Simulation summary

[PBEsol] PdLa2BaO5 [P4/mbm, tetragonal], substitutional Cl on the O site (Cl_O) (6-fold site), 1/20 substitution (remark: doubtful): calculated widest gap near the Fermi level = 1.566 eV
[HSEsol] ordered ZnS0.25Se0.75 [P3m1, trigonal], neutral Cu interstitial defect (Cu_i), 32-atom host supercell (remark: doubtful): calculated widest gap near the Fermi level = 1.694 eV, net spin moment of the cell = 0.000 μB, largest spin moment on one atom = 0.000 μB
[HSE06] Cu2BeI4 [I-42m, tetragonal], substitutional Pt on the Cu site (Pt_Cu), 1/10 substitution: calculated widest gap near the Fermi level = 2.005 eV, calculated gap between filled and empty levels = 1.125 eV, net spin moment of the cell = 1 μB, largest spin moment on one atom = 0.654 μB
[RS-DDH] Bi2MnSe4 [I41/amd, tetragonal], neutral H interstitial defect (H_i), 28-atom host supercell: calculated widest gap near the Fermi level = 0.929 eV, calculated gap between filled and empty levels = 0.929 eV, net spin moment of the cell = 1 μB, largest spin moment on one atom = 4.343 μB
[HSE06] KGeCl3 [P-1], neutral Cl vacancy (2-fold site), 30-atom cell: calculated widest gap near the Fermi level = 2.339 eV, calculated gap between filled and empty levels = 1.972 eV, net spin moment of the cell = 1 μB, largest spin moment on one atom = 0.311 μB
[HSE06] Al7P6As [R3m], neutral P vacancy (site 5 of 6), 56-atom cell (remark: doubtful): calculated widest gap near the Fermi level = 0.690 eV, net spin moment of the cell = 0.500 μB, largest spin moment on one atom = 0.049 μB
[r²SCAN+rVV10] In13ReSe14 [R3]: calculated widest gap near the Fermi level = 0.624 eV, calculated gap between filled and empty levels = 0.624 eV
[HSE06] BaO2 [Cmce, orthorhombic], neutral O vacancy (V_O) (site 2 of 2), 24-atom host supercell: calculated widest gap near the Fermi level = 4.340 eV, calculated gap between filled and empty levels = 4.340 eV
[RS-DDH] A-type Pm2O3 (remark: 4f levels left out): calculated widest gap near the Fermi level = 5.720 eV, calculated gap between filled and empty levels = 5.720 eV
[PBE0] YSrBS4 [P21/m, monoclinic], neutral S vacancy (V_S) (site 2 of 3), 28-atom host supercell (remark: doubtful): calculated widest gap near the Fermi level = 2.063 eV
[HSE06] SnCu3Cs2F12 [R-3m, rhombohedral], neutral Cu vacancy (V_Cu), 36-atom host supercell (remark: not the ground state; doubtful: the moment doesn't fit the electron count, so bands are partly filled on this k-mesh): calculated widest gap near the Fermi level = 0.381 eV, calculated gap between filled and empty levels = 0.000 eV, net spin moment of the cell = 3.5 μB, largest spin moment on one atom = 0.882 μB
[HSE06] Sr2PbO4-type SnCd2O4, substitutional Ge on the Cd site (Ge_Cd), dopant: Ge, 12.5%: calculated widest gap near the Fermi level = 1.353 eV, calculated gap between filled and empty levels = 1.353 eV
[PBEsol] ScGe2TaO8 [I-4, tetragonal], neutral Ge vacancy (V_Ge) (site 2 of 2), 24-atom host supercell (remark: doubtful): calculated widest gap near the Fermi level = 2.741 eV
[AM05] PbFCl-type LaSF, substitutional Br on the F site (Br_F), dopant: Br, 25%: calculated widest gap near the Fermi level = 1.296 eV, calculated gap between filled and empty levels = 1.296 eV; vs expt.: undoped LaSF (P4/nmm): band gap 2.71 eV (powder, diffuse reflectance)
[B3LYP] Al3TbB4O12 [R32, rhombohedral], substitutional Cl on the O site (Cl_O) (site 1 of 3), 1/24 substitution: calculated widest gap near the Fermi level = 3.211 eV, calculated gap between filled and empty levels = 0.000 eV, net spin moment of the cell = 11 μB, largest spin moment on one atom = 5.412 μB
[PBE0] scrutinyite (PbO2), substitutional Fe on the Pb site (Fe_Pb), dopant: Fe, 12.5% (remark: doubtful: the cell isn't fully relaxed): calculated widest gap near the Fermi level = 1.028 eV, calculated gap between filled and empty levels = 1.028 eV, net spin moment of the cell = 4 μB, largest spin moment on one atom = 3.456 μB; vs expt.: undoped PbO2 (β, P42/mnm): optical gap 1.7 eV
[r²SCANh] AlSc4YN6 [P3m1, trigonal]: calculated widest gap near the Fermi level = 1.025 eV, calculated gap between filled and empty levels = 1.025 eV
[ωB97X] Al2Ga4N5P [Cm, monoclinic]: calculated widest gap near the Fermi level = 5.783 eV, calculated gap between filled and empty levels = 5.783 eV
[HSE06] AlLiRb2F6 [P-3m1, trigonal], substitutional In on the Al site (In_Al), 1/6 substitution: calculated widest gap near the Fermi level = 8.502 eV, calculated gap between filled and empty levels = 8.502 eV
[HSE06] ordered Sn0.0625Ge0.75Si0.1875 [Pm, monoclinic]: calculated widest gap near the Fermi level = 0.651 eV, calculated gap between filled and empty levels = 0.651 eV
[LDA] ordered Ga0.8Al0.2As [Cm, monoclinic], neutral As antisite on the Ga site (As_Ga) (site 4 of 4), 30-atom host supercell: calculated widest gap near the Fermi level = 0.437 eV, calculated gap between filled and empty levels = 0.437 eV; vs expt.: Ga0.8Al0.2As (alloy, F-43m): band gap 1.76 eV (film, low temperature, -400 mV bias, photocurrent onset)
[mBJ] MgAs2 [I4122, tetragonal], substitutional Sc on the Mg site (Sc_Mg), 1/8 substitution: calculated widest gap near the Fermi level = 1.044 eV, calculated gap between filled and empty levels = 0.000 eV
[CAM-B3LYP] delafossite GaCuO2, substitutional Na on the Ga site (Na_Ga), dopant: Na, 25% (remark: doubtful): calculated widest gap near the Fermi level = 1.831 eV; vs expt.: undoped GaCuO2 (R-3m): band gap 2.55 eV (powder, optical absorption)
[DSH] ordered Cd0.125Zn0.875Te [P3m1, trigonal], substitutional In on the Zn site (In_Zn) (site 5 of 7), 1/21 substitution: calculated widest gap near the Fermi level = 1.247 eV, calculated gap between filled and empty levels = 0.186 eV, largest spin moment on one atom = 0.237 μB
[RS-DDH] ordered Sc0.5In0.25Ga0.25N [Pmmm, orthorhombic]: calculated widest gap near the Fermi level = 1.193 eV, calculated gap between filled and empty levels = 1.193 eV
[HSE06] ZnSiO3 [Ibam, orthorhombic], substitutional Fe on the Si site (Fe_Si), 1/8 substitution: calculated widest gap near the Fermi level = 2.056 eV, calculated gap between filled and empty levels = 1.958 eV, net spin moment of the cell = 4 μB, largest spin moment on one atom = 3.310 μB
[HSE06] rhombohedral ScAlCl6 [R3], neutral Cl antisite on the Al site, supercell of 32 atoms: calculated widest gap near the Fermi level = 1.699 eV, calculated gap between filled and empty levels = 1.574 eV, net spin moment of the cell = 2 μB, largest spin moment on one atom = 0.516 μB
[HSE06] ordered Cs0.4Li0.6Br [C2/m, monoclinic]: calculated widest gap near the Fermi level = 5.552 eV, calculated gap between filled and empty levels = 5.552 eV
[DD-RSH-CAM] ZnAg2SiO4 [Pc, monoclinic], substitutional Be on the Zn site (Be_Zn), 1/4 substitution: calculated widest gap near the Fermi level = 3.769 eV, calculated gap between filled and empty levels = 3.769 eV
[HSE06] Pb4Cd3SnSe8 [Pm], neutral Li interstitial, 32-atom cell: calculated widest gap near the Fermi level = 0.703 eV, calculated gap between filled and empty levels = 0.000 eV
[r²SCANh] NbLaCa2O6 [Pc, monoclinic], substitutional Ta on the Nb site (Ta_Nb), 1/4 substitution: calculated widest gap near the Fermi level = 4.968 eV, calculated gap between filled and empty levels = 4.968 eV
[PBEsol] orthorhombic perovskite GaYO3: calculated widest gap near the Fermi level = 4.008 eV, calculated gap between filled and empty levels = 4.008 eV